MoTi$_{4}$CN$_{4}$ [No. 160] by AM05 → density of states N(E) averaged over approximately E$_{F}$ ± 0.2 eV 0.422 states/eV per atom
Li4Rh2HgPb [R3m], on the lattice of Li4Rh2ZnPb by PBEsol → density of states N(E) averaged over approximately E$_{F}$ ± 0.2 eV 0.330 states/eV per atom
Ge$_{3}$C [No. 156] by WC → density of states N(E) averaged over approximately E$_{F}$ ± 0.2 eV 0.152 states/eV per atom
PdNiGe2 [P21/m] by PBEsol → density of states N(E) averaged over approximately E$_{F}$ ± 0.2 eV 0.314 states/eV per atom
Heusler SnFeRu$_{2}$ by PBE → density of states N(E) averaged over approximately E$_{F}$ ± 0.2 eV 0.556 states/eV per atom, mean magnitude of the group velocity on the Fermi surface 3.733 10⁵ m/s, spin polarization near the Fermi level 61.65 %, largest single-site spin moment (m$_{max}$) 3.120 μB, G$_{H}$ 84.88 GPa, Hill-averaged Young's modulus 222.3 GPa [experimental value: ordered moment 3.16 μB (for Fe, 15 K, neutron powder diffraction)]
theta-CuGa2 [P4/mmm] by PBEsol → density of states N(E) averaged over approximately E$_{F}$ ± 0.2 eV 0.256 states/eV per atom, mean magnitude of the group velocity on the Fermi surface 10.94 10⁵ m/s
FePtSi4 [R-3m] by PBE → density of states N(E) averaged over approximately E$_{F}$ ± 0.2 eV 0.414 states/eV per atom
Fe2CoNi [P4/mmm], +0.5% biaxial strain in the (001) plane by r2SCAN → density of states N(E) averaged over approximately E$_{F}$ ± 0.2 eV 0.846 states/eV per atom, mean magnitude of the group velocity on the Fermi surface 3.477 10⁵ m/s, spin polarization near the Fermi level -69.38 %, largest single-site spin moment (m$_{max}$) 3.258 μB